First-principles data

orthorhombic Ca₂Cu₃Ge₅ (#72) by DFT-r2SCAN => mean formation energy of a set of vacancies 0.75 eV
monoclinic TiTa₂C₂ (#15) by DFT-r2SCAN => E_f -0.73 eV atom⁻¹
rhombohedral Sb₂TeSe₂ (#166) by optB86b-vdW => E_f -0.18 eV atom⁻¹
tetragonal Fe₃Rh₄Ge (#123) by DFT-r2SCAN => ρ_calc 10.15 g/cc, energy above the convex hull of competing phases 20 meV per atom, cohesive energy (E_coh) 5.26 eV atom⁻¹, electronic density of states at the Fermi level N(E_F) 0.37 per eV per atom
bcc chromium by DFT-r2SCAN => mean atomic volume 13.0 Å³ per atom; vs experimental value: volume 11.99 Å³/atom (diffraction)
monoclinic Ca₂YSbO₆ (#14) by DFT-r2SCAN => E_f -2.94 eV atom⁻¹
monoclinic ordered AgIn₀.₅Ga₀.₅O₂ (#10) by DFT-HSE06 => calculated band gap 1.71 eV
hexagonal SrGaAsO (#186) by DFT-r2SCAN => E_f -1.80 eV atom⁻¹
monoclinic Zr₂Cu (#12) by DFT-r2SCAN => shear modulus G 31 GPa, modulus of elasticity 86 GPa
monoclinic Pd₁₆B₃ (#15), hydrogen interstitial by DFT-r2SCAN => interstitial hydrogen binding energy 0.13 eV, partial atomic volume of a single added H atom 3.8 Å^3, ΔM_tot of the cell on adding one H atom 0.00 μB
orthorhombic Er₂Ir₂Al (#71), (001) facet by DFT-r2SCAN => H adsorption energy (r2SCAN) -0.48 eV, ΔE_CH₃* (r2SCAN) 0.03 eV, r2SCAN adsorption energy of H relative to that of CH₃ -0.51 eV
TiTa3B4 (Pmm2), (001) surface by RPBE => energy of hydrogen adsorption with the revised Perdew–Burke–Ernzerhof (RPBE) functional -0.883 eV
orthorhombic BiMg₂VO₆ (#63), gap: HSE06, wavelength: 589, thickness: 500 by r2SCAN with independent particles and HSE06's gap => variation of the optical absorption onset with polarisation 0.37 eV, absorption coefficient at 589 nm 0.00 per μm, photovoltaic efficiency limit for an absorber thickness of 500 nm 0.0 %, ε_∞ (IPA) 3.98, constringence 26.2
NaSr2Nb2O7 (I4/mmm) by DFT-r2SCAN => mean atomic volume 13.7 Å³ per atom
hexagonal C40 titanium disilicide, (112̄1) facet by DFT-r2SCAN => non-dissociative NH₃ adsorption energy with the r2SCAN functional -1.35 eV
cubic Hf₃V₃N (#227), (110) facet by r2SCAN+rVV10 => γ_surf 2.56 J/m^2
hexagonal Ac₂PtTe (#194) by r2SCAN+rVV10 => ρ_calc 9.40 g/cc, energy above the convex hull of competing phases 13 meV per atom, cohesive energy (E_coh) 5.56 eV atom⁻¹, electronic density of states at the Fermi level N(E_F) 0.22 per eV per atom
orthorhombic CaPdSb (#62), (201) facet by DFT-r2SCAN => γ_surf 0.85 J/m^2
tetragonal Li₂Ni₂N (#123) by DFT-r2SCAN => elongation ratio of the Wulff shape 1, particle flatness (Wulff model) 1.15, Wulff area fraction of the main facet family 39 %, weighted surface energy γ̄ (Wulff shape) 1.13 J/m^2, formation energy ΔE_f for a 5 nm crystallite -0.172 eV atom⁻¹
monoclinic BaMn(AsO₄)₂ (#12) by r2SCAN+U => largest atom-resolved magnetic moment 2.57 μB, magnetic polarization J 0.00 T, energy of the lowest non-ferromagnetic order relative to the ferromagnetic state -6 meV per magnetic atom
hexagonal Ca₃La₃(BO₃)₅ (#186) by DFT-r2SCAN => mean atomic volume 11.8 Å³ per atom; vs experimental value: volume 11.81 Å³/atom (diffraction)
scheelite-type strontium chromate by DFT-r2SCAN => magnetic moment per atom 0.00 μB per atom
orthorhombic YSc₂O₄ (#63) by r2SCAN+rVV10 => E_f -3.72 eV atom⁻¹
rhombohedral LiNb₄S₈ (#160) by DFT-r2SCAN (remark: the magnetic order is undecided) => magnetic moment per atom 0.14 μB per atom
GdNi(SO4)(OH)3 (Pnma) by r2SCAN+U (remark: the magnetic order is undecided) => magnetic moment per atom 0.00 μB per atom
CsCl-type TmAu by DFT-r2SCAN (remark: with spin-orbit coupling) => energy above the convex hull of competing phases 36 meV per atom
tetragonal AgHg₂AlS₄ (#121) by DFT-HSE06 => calculated band gap 1.61 eV
hexagonal BaSn₃O₄ (#190), (101̄0) facet by r2SCAN+rVV10 => χ (semilocal DFT) 2.78 eV, semilocal ionization energy 4.88 eV
Sc2CuSi (P21/m) by r2SCAN+rVV10 => magnetic moment per atom 0.20 μB per atom
monoclinic W₃₂C₁₅O (#5), spin-unpolarized by DFT-r2SCAN => ρ_calc 16.88 g/cc, cohesive energy (E_coh) 7.76 eV atom⁻¹, electronic density of states at the Fermi level N(E_F) 0.493 per eV per atom
tetragonal Sr₄Bi₂S (#139) by r2SCAN+rVV10 => mean atomic volume 37.5 Å³ per atom
monoclinic Cd₅ZnO₆ (#12), (111̄) facet by DFT-r2SCAN => γ_surf 1.05 J/m^2